Calculated properties

With GFN1-xTB (tight binding), we obtain for TiS₃ in P2₁/m (+0.75% biaxial strain in the (001) plane) a hole mass (harmonic mean over directions) of 1.309 m_e. In experiments on unstrained TiS3 (P21/m), the hole mass is 0.37 m_e (along a, nano-ARPES).

With GW (G0W0 from PBE), we obtain for shandite-type Co₃InSnS₂ (+2.25% shear strain between [11-20] and [0001]) (remark: doubtful: the step to a band edge, which was taken from another method's bands, may not hold here) a computed band gap of 0.51 eV.

Calculations on CSi₂ in I-4m2 with MACE-MPA-0 (machine-learned potential) yield a volume of 13.0 Å³/atom.

Calculations on ordered W₀.₆Mo₀.₄ in C2/m (+1.6% biaxial strain in the (001) plane) with PET-OMat-S (machine-learned potential) yield an energy relative to the unstrained cell of 12.33 meV/atom and a mean in-plane stress, positive in tension of 7.528 GPa.